DFT results

| formula | space group | system | method | remark | computed smallest direct gap [eV] | observed |
|---|---|---|---|---|---|---|
| Al3P2As | Imm2 | -2.25% uniaxial strain along [001], other dimensions held | GGA-PBEsol | - | 1.407 | - |
| cubic perovskite BaSnO3 | - | P4mm symmetry prior to optimization | GW (G0W0@PBE) | - | 2.525 | smallest direct gap 3.1 eV (cubic perovskite, single crystal, optical transmission) |
| Ta2O5 | P2_1/m | - | GGA-PBE | - | 3.228 | Ta2O5 (Amm2): band gap 4.0 eV (powder, diffuse reflectance) |
| ordered Cd0.25Hg0.25Zn0.5S | P3m1 | under biaxial strain of +2.4% in the (0001) plane | PBEsol0 | - | 2.168 | - |
| TiO2-II | Pbcn | [001] axis strained by -1.5%, remaining dimensions unchanged | GFN1-xTB (tight binding) | - | 2.047 | unstrained TiO2 (anatase, I41/amd): smallest direct gap 3.5 eV |
| Na3AgO | Pm-3m | under biaxial strain of -1.6% in the (001) plane | GGA-PBEsol | - | 0.551 | - |
| HfPtS4 | P2/m | under biaxial strain of -0.75% in the (100) plane | GW (G0W0@PBE) | - | 1.479 | - |
| cubic BaTiO3 | Pm-3m | +1.5% uniaxial strain along [001] | r²SCAN | - | 2.400 | unstrained BaTiO3 (Pm-3m): band gap 3.41 eV (thermal gap from high-temperature equilibrium conductivity (above 600 C), conductivity minimum vs PO2) |
| ordered Ga0.5Al0.5As | P3m1 | - | LDA | - | 0.990 | - |
| wurtzite AlN | P6_3mc | - | revPBE | - | 4.001 | band gap 6.2 eV (2H, direct) |
| ordered Hf0.25Zr0.75O2 | C222 | - | HSEsol | - | 5.577 | - |
| 1T-SnSe2 | - | - | revPBE+D3(BJ) | doubtful: the gap is so narrow that the bands may be crossed or inverted | 0.594 | smallest direct gap 1.97 eV (CdI2 type, single crystal, 77 K, allowed direct transitions, optical absorption edge) |